1. TiS (P63/mmc), neutral S interstitial, 36-atom cell: PBEsol maximum atomic displacement in the host lattice 1.043 Å
2. InVP2Br2 (P-6m2), Si substituting for P, 25% Si: PBE+D3(BJ) density of states N(E) averaged over approximately E$_F$ ± 0.4 eV 0.600 states/eV per atom
3. ordered PdGe$_{0.5}$Si$_{0.5}$ (Pmn2$_1$): PBEsol mean atomic volume 15.5 Å³ per atom
4. Lu2Pd2In, (100) film, about 8 Å thick (on the ordered crystal's own axes), with La for the outermost Lu: LDA (remark: doubtful) density of states N(E) averaged over approximately E$_F$ ± 0.2 eV 0.714 states/eV per atom
5. SiHfO$_4$ (P4/nbm), (100) face, 7.5 Å thick: revPBE theoretical lowest direct bandgap 4.089 eV
6. Ga2AlAs3 (Imm2), (100) surface, 4.1 Å film: rSCAN valence band maximum below the vacuum level 5.70 eV
7. CGeSi$_4$ (Imm2), (010) face, 5.4 Å thick: PBEsol surface energy 1.25 J/m²
8. ordered Cd$_{0.6}$Hg$_{0.4}$S$_{0.6}$Se$_{0.4}$ (R3m), (11$\bar{2}$0) face, 6.4 Å thick: PBE electron affinity (EA) 4.44 eV
9. AlNbO$_4$ (Pbcn), neutral vacancy on the oxygen sublattice (VO) (next to 1 Al and 2 Nb), 48-atom supercell, elemental reference states: r2SCAN ΔE$_f$ 6.48 eV
10. CuAl3 (P-3m1), (10-10) surface, 9.7 Å film: PBE density of states N(E) averaged over approximately E$_F$ ± 0.2 eV 0.316 states/eV per atom
11. ordered Si$_{0.5}$Ge$_{0.25}$Sn$_{0.25}$ (Pmma), (100) face, 4.0 Å thick hydrogen-passivated film: LDA electron affinity (EA) 3.69 eV
12. orthorhombic Co$_2$Si, (100) face, 4.9 Å thick: PBE surface energy 2.11 J/m²
13. ordered K$_{0.5}$Na$_{0.5}$Li$_3$PbO$_4$ (P1): r2SCAN cell parameter a 5.840 Å, b lattice parameter 5.970 Å, unit-cell parameter c 6.783 Å
14. SiC (P6$_3$/mmc): PBE density of states N(E) averaged over approximately E$_F$ ± 0.2 eV 0.122 states/eV per atom
15. Mn3Si (Fm-3m), (110) surface, 7.9 Å film: PBEsol average distance from each atom to its closest neighbor 2.399 Å, vertical distance between the film's topmost and bottommost nuclei 6.116 Å, shortest interatomic contact 2.384 Å
16. Ga$_2$S$_2$Se (Imm2), (100) face, 5.6 Å thick: PBEsol+D3(BJ) electron affinity (EA) 4.28 eV
17. CsPbBr$_3$ (I4/mcm), (100) face, 12.2 Å thick: PBE+D3 valence band maximum below the vacuum level 5.71 eV; vs expt.: CsPbBr3 (Pnma): ionisation energy 5.8 eV (film)
18. BaTi$_2$As$_2$O (P4/mmm): PBE cell parameter a 4.054 Å, unit-cell parameter c 7.395 Å; vs expt.: a = 4.046, c = 7.272 Å (powder)
19. CrFeCoZn (F-43m): LDA (remark: doubtful: it includes the strain energy of another functional's geometry) ΔH$_f$ 0.29 eV/atom
20. CuPt-ordered InAs$_{0.5}$Sb$_{0.5}$, indium-site zinc (ZnIn) (next to 3 As and 1 Sb), 1 of 14 replaced: SevenNet-0 (machine-learned potential) substitution energy 0.01 eV
21. Si$_5$CGe$_4$ (R3m), (11$\bar{2}$0) face, 5.6 Å thick: PBEsol density of states N(E) averaged over approximately E$_F$ ± 0.2 eV 0.318 states/eV per atom
22. 2H-WS2 (P63/mmc), sheet, 2 layers: vdW-DF2 valence band maximum below the vacuum level 5.72 eV; vs expt.: WS2 (R3m): ionisation energy 5.74 eV (film, 1 layer)
23. L12 AgPt$_3$ (Pm$\bar{3}$m), (111) face, 9.1 Å thick: RPBE density of states N(E) averaged over approximately E$_F$ ± 0.2 eV 0.856 states/eV per atom
24. C (R$\bar{3}$m), two-dimensional crystal, 5 ML: rev-vdW-DF2 energy of cleavage 0.38 J/m²
25. Ge$_2$Sb$_2$Te$_5$ (Cm), (010) face, 9.0 Å thick: WC (remark: doubtful: the cell's symmetry or starting geometry may have kept it from a lower structure) work function φ 4.71 eV; vs expt.: Ge2Sb2Te5 (metastable rock salt, Fm-3m): work function 5.1 eV (film, (111) face, laser photoemission)
26. Pb2CGe (R3m): PET-OMat-S (machine-learned potential) mean atomic volume 23.1 Å³ per atom
27. L10 NiFe (P4/mmm), (110) face, 3.5 Å thick: PET-OMat-S (machine-learned potential) surface energy 2.45 J/m²
28. RuAl2 (I4/mmm), Ag substituting for Ru, under -0.5% of biaxial strain in the (001) plane, 1 in 9: TPSS (remark: doubtful: the moment doesn't fit the electron count, so bands are partly filled on this k-mesh) theoretical gap between the highest occupied and lowest unoccupied levels 0.000 eV
29. In2GaAlN4 (P3m1), (11-20) surface, 8.4 Å film: optB88-vdW theoretical energy band gap 0.73 eV
30. ordered W$_{0.5}$Mo$_{0.5}$S$_{0.5}$Se$_{1.5}$ (Cm), two-dimensional crystal, 1L: HSE06@PBE (remark: doubtful) electron affinity (EA) 3.31 eV
31. Ba$_4$BiP (Cmcm): PBE mean atomic volume 41.2 Å³ per atom
32. SrCa$_2$F$_6$ (Immm), (110) face, 9.8 Å thick: HSE06@PBE theoretical lowest direct bandgap 8.531 eV